Task: estimate the r2SCAN+U result for monoclinic Cr2SnO8 [C2/m, No. 12].
Answer: volume per atom 14.3 Å³/atom

Task: estimate the DFT (r2SCAN) result for orthorhombic RbDyZnTe3 [Cmcm, No. 63].
Answer: volume per atom 35.0 Å³/atom

Q: What does r2SCAN+rVV10 give for orthorhombic stannous chloride [Amm2, No. 38]?
A: The volume per atom is 25.8 Å³/atom.
In the lab, SnCl2 (Pnma) shows a volume of 26.49 Å³/atom (diffraction).

Task: estimate the DFT (r2SCAN) result for rhombohedral Fe3Cr3S8 [R-3m, No. 166].
Answer: volume per atom 17.5 Å³/atom

Task: estimate the DFT (r2SCAN) result for rhombohedral Ta4W5Sn [R-3m, No. 166].
Answer: volume per atom 17.1 Å³/atom

Task: estimate the DFT (PBE) result for orthorhombic bismuth manganite.
Answer: volume per atom 12.5 Å³/atom

Task: estimate the r2SCAN+rVV10 result for orthorhombic BaCuVSe4 [Ama2, No. 40].
Answer: volume per atom 27.2 Å³/atom

Q: What does r2SCAN+rVV10 give for tetragonal RbMn4P3 [P4/mmm, No. 123]?
A: The volume per atom is 20.1 Å³/atom.

Task: estimate the r2SCAN+U result for monoclinic Na2NiRhO6 [C2/c, No. 15].
Answer: volume per atom 13.3 Å³/atom

Q: What does r2SCAN+U give for BiNi2BP2O10 [P21/m]?
A: The volume per atom is 10.8 Å³/atom.
Measurements on it find a volume of 10.81 Å³/atom (293 K, diffraction).

Q: What does r2SCAN+rVV10 give for triclinic ScSi2O4(OH)3 [P1, No. 1]?
A: The volume per atom is 12.0 Å³/atom.

Task: estimate the hybrid DFT (HSE06) result for hexagonal Li2Hf3O7 [P6_3, No. 173].
Answer: volume per atom 11.1 Å³/atom

Q: What does r2SCAN+rVV10 give for tetragonal RaSrSF2 [P4/nmm, No. 129]?
A: The volume per atom is 22.7 Å³/atom.

Task: estimate the DFT (r2SCAN) result for tetragonal CaCo2Si2 [I4/mmm, No. 139].
Answer: volume per atom 14.8 Å³/atom

Task: estimate the optB86b-vdW result for tetragonal YTi3Pt [P4/nmm, No. 129].
Answer: volume per atom 19.1 Å³/atom

Task: estimate the hybrid DFT (HSE06) result for tetragonal KRaTeF [P4/nmm, No. 129].
Answer: volume per atom 32.8 Å³/atom

Task: estimate the r2SCAN+rVV10 result for tetragonal RbCd4As3 [P4/mmm, No. 123].
Answer: volume per atom 26.4 Å³/atom
Measurements on RbCd4As3 (R-3m) find a volume of 26.70 Å³/atom (200 K, diffraction).

Q: What does DFT (r2SCAN) give for CsK2Sb [Fm-3m]?
A: The volume per atom is 40.3 Å³/atom.

Q: What does r2SCAN+rVV10 give for monoclinic CoMnSe2 [Cm, No. 8]?
A: The volume per atom is 20.6 Å³/atom.

Task: estimate the DFT (r2SCAN) result for CaRh3Ge2 [P6/mmm].
Answer: volume per atom 17.0 Å³/atom

Task: estimate the DFT (PBE) result for tetragonal Y2Hf3Os3Ir2 [P4mm, No. 99].
Answer: volume per atom 18.5 Å³/atom

Task: estimate the hybrid DFT (HSE06) result for orthorhombic lithium hydroxide [Ama2, No. 40].
Answer: volume per atom 7.7 Å³/atom
Experimentally, LiOH (P4/nmm) has a volume of 9.08 Å³/atom (diffraction).

Q: What does r2SCAN+U give for cubic VTcF6 [Fm-3m, No. 225]?
A: The volume per atom is 15.6 Å³/atom.

Q: What does DFT (r2SCAN) give for tetragonal yttrium oxytelluride [I4/mmm, No. 139]?
A: The volume per atom is 19.2 Å³/atom.

Q: What does hybrid DFT (HSE06) give for tetragonal lithium gallate [I-42d, No. 122]?
A: The volume per atom is 10.8 Å³/atom.
In the lab, LiGaO2 (Pna21) shows a volume of 10.75 Å³/atom (diffraction).

Q: What does r2SCAN+rVV10 give for YTiGe [P4/nmm]?
A: The volume per atom is 20.9 Å³/atom.
Experimentally, YTiGe (P4/nmm) has a volume of 20.85 Å³/atom (diffraction).

Q: What does DFT (r2SCAN) give for monoclinic Sr3Ir2O9 [Cm, No. 8]?
A: The volume per atom is 12.7 Å³/atom.

Q: What does DFT (r2SCAN) give for tetragonal dipotassium oxide [P4/n, No. 85] (NSP calculation)?
A: The volume per atom is 21.4 Å³/atom.
When K2O (Fm-3m) is measured, the volume is 22.22 Å³/atom (diffraction).

Task: estimate the DFT (PBEsol) result for RuPSe [P21/c].
Answer: volume per atom 16.2 Å³/atom

Task: estimate the DFT (PBE) result for rhombohedral Yb3(PO4)2 [R-3m, No. 166].
Answer: volume per atom 12.2 Å³/atom

Q: What does r2SCAN+rVV10 give for triclinic Hg3SeS3 [P-1, No. 2]?
A: The volume per atom is 25.1 Å³/atom.

Q: What does DFT (r2SCAN) give for rhombohedral manganese(III) fluoride [R-3c, No. 167]?
A: The volume per atom is 13.6 Å³/atom.
When MnF3 (C2/c) is measured, the volume is 12.55 Å³/atom (diffraction).